Calculated properties

We ran r2SCAN on ordered Sn$_{0.25}$Ge$_{0.125}$Si$_{0.625}$ [P1, no. 1] and found that its hole mass (harmonic mean over directions) is 0.152 m_e and its energy relative to the Amm2 order is 6.027 meV/atom.

When AlPt$_{7}$ [Fm$\bar{3}$m, no. 225] (under uniaxial strain of +3% in the [111] direction) is calculated with GFN1-xTB (tight binding), the energy relative to the unstrained cell is 2.378 meV/atom and the uniaxial stress, positive in tension is 1.960 GPa.

When Pd$_{4}$Fr$_{8}$SbAs$_{3}$ [Imm2, no. 44] is calculated with PET-MAD-S 1.6 (machine-learned potential), the energy of formation is -0.43 eV per atom.

When PtNb [P2/m, no. 10] is calculated with BEEF-vdW (remark: doubtful: it includes the strain energy of another functional's geometry), the energy of formation is -0.61 eV per atom.

When Cd$_{2}$Zr$_{5}$C$_{3}$ [R$\bar{3}$m, no. 166] is calculated with PET-MAD-S 1.6 (machine-learned potential), the bulk modulus is 113 GPa.

When Mn$_{6}$CrTi$_{5}$ [Immm, no. 71] (at 2.5 GPa) is calculated with r2SCAN, the longest distance from Mn to its first shell of neighbours is 3.049 Å and the change in volume is -1.160 %.

We ran rev-vdW-DF2 on Nb2C [P-3m1] and found that its density of states within about 0.2 eV of the Fermi level is 0.458 states/eV per atom and its mean Fermi velocity is 2.960 10⁵ m/s.

We ran PBEsol on NiPd$_{3}$Mn$_{2}$ [C2/m, no. 12] and found that its density of states within about 0.2 eV of the Fermi level is 0.760 states/eV per atom, its spin polarisation near the Fermi level is -11.33 % and its largest spin moment on one atom is 3.625 μB.

When Ni$_{2}$VSe$_{6}$ [C2/m, no. 12] is calculated with rVV10, the net moment is 0.16 μB per atom.

When Pb$_{4}$H$_{6}$Cl$_{10}$Si$_{4}$ [P$\bar{1}$, no. 2] (at 3 GPa) is calculated with rVV10, the mean electron mass is 0.44 electron masses.

When Cd3Hg5Se4Te4 [R3m] is calculated with PET-OMat-S (machine-learned potential), the energy of formation is -0.30 eV per atom.

When Pt$_{3}$V [Pm$\bar{3}$m, no. 221] (at 1.5 GPa) is calculated with r2SCAN, the volume is 14.8 Å³ per atom. In the lab, Pt3V (Pm-3m) at ambient pressure shows a volume of 14.59 Å³/atom (diffraction).

We ran PET-OMat-S (machine-learned potential) on Sn$_{2}$Se$_{3}$ (tin sesquiselenide) [C2/c, no. 15] and found that its volume is 29.2 Å³ per atom.

We ran PBEsol on CeSi$_{2}$ (cerium disilicide) [I4$_{1}$/amd, no. 141] and found that its volume is 19.2 Å³ per atom.

When AuAgNa$_{2}$S$_{2}$ [P$\bar{6}$m2, no. 187] is calculated with PET-OMat-S (machine-learned potential), the energy of formation is -0.56 eV per atom.

When 4H-zinc sulphide is calculated with LDA, the calculated smallest direct gap is 1.833 eV. In experiments on it, the band gap is 3.85 eV (4H).

When Sn$_{2}$C$_{11}$Si [R3m, no. 160] is calculated with PET-MAD-S 1.6 (machine-learned potential), the lowest optical phonon at the zone centre (negative if imaginary) is 45.15 cm⁻¹.

When InSiS$_{3}$ [P$\bar{3}$1m, no. 162] (uniaxial ε_[1$\bar{1}$00] = +3%, ε$_{⊥}$ = 0) is calculated with r2SCAN+D3(BJ), the energy relative to the unstrained cell is 7.273 meV/atom and the uniaxial stress, positive in tension is 3.509 GPa.

When GaHgSbTe [R3m, no. 160] is calculated with SG4, the lowest optical phonon at the zone centre (negative if imaginary) is 25.50 cm⁻¹.

We ran PET-OMat-S (machine-learned potential) on Ag$_{4}$MgAs$_{2}$ [R$\bar{3}$m, no. 166] and found that its lowest optical phonon at the zone centre (negative if imaginary) is 48.03 cm⁻¹.

We ran PBEsol on SnIn$_{2}$Ag$_{6}$Sb [P$\bar{6}$m2, no. 187] and found that its density of states within about 0.2 eV of the Fermi level is 0.370 states/eV per atom.

When AlPtWRu [F$\bar{4}$3m, no. 216] is calculated with r2SCAN+SOC, the density of states within about 0.2 eV of the Fermi level is 1.032 states/eV per atom.

We ran r2SCAN on Ag4Co3IrTe8 [R-3m] and found that its energy of formation is -0.06 eV per atom.

When GdIn4 [P21/m] is calculated with MACE-MPA-0 (machine-learned potential), the shear modulus (Hill average) is 19.12 GPa, the Young's modulus (Hill average) is 50.07 GPa, the Poisson's ratio (Hill average) is 0.309, the longitudinal speed of sound in a polycrystal is 2.958 km/s, the transverse speed of sound in a polycrystal is 1.554 km/s and the elastic Debye temperature is 175.0 K.

We ran TPSS on NbTaO$_{5}$ [Pm, no. 6] ((001) plane strained biaxially by +2.4%, remaining dimensions unchanged) and found that its calculated smallest direct gap is 2.208 eV.

When TaS$_{2}$ (tantalum(IV) sulfide) [P2$_{1}$/c, no. 14] is calculated with PBEsol, the volume is 19.4 Å³ per atom. Experimentally, TaS2 (Fmm2) has a volume of 35.06 Å³/atom (diffraction).

We ran vdW-DF2 on Co$_{2}$FeTi$_{2}$ [Immm, no. 71] and found that its density of states within about 0.2 eV of the Fermi level is 1.200 states/eV per atom, its spin polarisation near the Fermi level is -16.23 % and its largest spin moment on one atom is 1.171 μB.

When ordered PbS$_{0.2}$Se$_{0.8}$ [Immm, no. 71] is calculated with SevenNet-0 (machine-learned potential), the volume is 29.5 Å³ per atom.

When C$_{2}$N$_{4}$O$_{4}$S$_{3}$ [C2/c, no. 15] (at 4.5 GPa) is calculated with SCAN+rVV10, the calculated band gap is 1.57 eV.

When Hf$_{3}$SSe$_{5}$ [P31m, no. 157] is calculated with MACE-MPA-0+D3(BJ) (machine-learned potential), the energy of formation is -1.44 eV per atom.

We ran LDA on Ru$_{3}$Ti$_{5}$ [P4/mmm, no. 123] and found that its density of states within about 0.2 eV of the Fermi level is 0.727 states/eV per atom.

We ran mBEEF on Al$_{3}$PdRh$_{2}$Hf$_{3}$ [P$\bar{6}$2m, no. 189] (biaxial ε$_{∥}$ = -2%, (0001) plane) and found that its density of states within about 0.2 eV of the Fermi level is 0.454 states/eV per atom.